## Pb2FeNbO6 [P4/mmm, #123], +1.6% equibiaxial strain in (001)
GGA-PBEsol results
remark: doubtful
volume: 12.6 A^3/atom

## BaNi2P2 [I4/mmm, #139], -2% equibiaxial strain in (001)
GGA-PBE results
volume: 18.4 A^3/atom

## Ba2LaNbO6 [C2/m, #12], -3.6% equibiaxial strain in (001)
GGA-PBE results
volume: 16.0 A^3/atom
expt.: unstrained Ba2LaNbO6 (C2/m): volume = 16.10 Å³/atom (diffraction)

## Ta3NbWMo3 [Cmm2], +0.5% biaxial strain in the (001) plane
GGA-PBE results
volume: 17.0 A^3/atom

## SnGeO4 [I41md]
SevenNet-0 (machine-learned potential) results
volume: 11.2 A^3/atom

## Li3Co3AgO6 [P1]
PBE+U results
volume: 11.8 A^3/atom

## Sc2O2Se [I4/mmm]
r²SCAN results
volume: 14.8 A^3/atom

## Ti2N2O [Cmcm, #63], under an applied pressure of 4 GPa
AM05 results
volume: 13.1 A^3/atom

## MgZn2O3 [P3m1, #156], +3% equibiaxial strain in (10-10)
rigid-ion Morse (force field) results
volume: 12.0 A^3/atom

## rutile VO2, -2.4% equibiaxial strain in (001)
MACE-MPA-0 (machine-learned potential) results
remark: doubtful: it relaxed to a cell whose proportions differ from the given one's by over 8%
volume: 10.1 A^3/atom
expt.: unstrained VO2 (P42/mnm): volume = 9.77 Å³/atom (diffraction)

## NbV2MoS6 [R3, #146], +0.5% equibiaxial strain in (0001)
MACE-MPA-0 (machine-learned potential) results
volume: 17.0 A^3/atom

## Pt3NiAl4 [R3, #146], uniaxial [11-20] strain of +1.5%
PET-OMat-S (machine-learned potential) results
volume: 14.4 A^3/atom

## Ga2BAs3 [Imm2, #44], -1% equibiaxial strain in (010)
DFT-LDA results
volume: 18.6 A^3/atom

## Ba3TaTi2O9 [P4/mmm]
GGA-PBE results
volume: 13.6 A^3/atom

## Cd4SSe2Te [P3m1], -0.75% biaxial strain in the (0001) plane
GGA-PBE results
volume: 29.9 A^3/atom

## Ag2YInTe4 [I-4]
revPBE results
volume: 37.3 A^3/atom

## YAl3O6 [C2/m, #12], -1.5% equibiaxial strain in (001)
GGA-PBE results
volume: 11.4 A^3/atom

## Sr4Mn6O18I [I23, #197]
PBE+U results
volume: 13.7 A^3/atom

## Cu3Zn2Al5 [Cm, #8], uniaxial [001] strain of -1.2%
PET-OMAD-S (machine-learned potential) results
volume: 14.4 A^3/atom

## In4PAs3 [Cmm2], +2.4% biaxial strain in the (100) plane
GFN1-xTB (tight binding) results
volume: 28.3 A^3/atom

## NbTaO4 [P21/c], at 4 GPa
PET-OMat-S (machine-learned potential) results
volume: 11.1 A^3/atom

## Hg3Zn5S8 [Pm], +2% uniaxial strain along [010]
DFT-LDA results
volume: 20.9 A^3/atom

## PbSe [P63/mmc]
DFT-LDA results
volume: 34.4 A^3/atom
expt.: PbSe (Fm-3m): volume = 28.45 Å³/atom (120 K, diffraction)

## Ga4AlNP4 [R3m, #160]
GFN1-xTB (tight binding) results
volume: 20.5 A^3/atom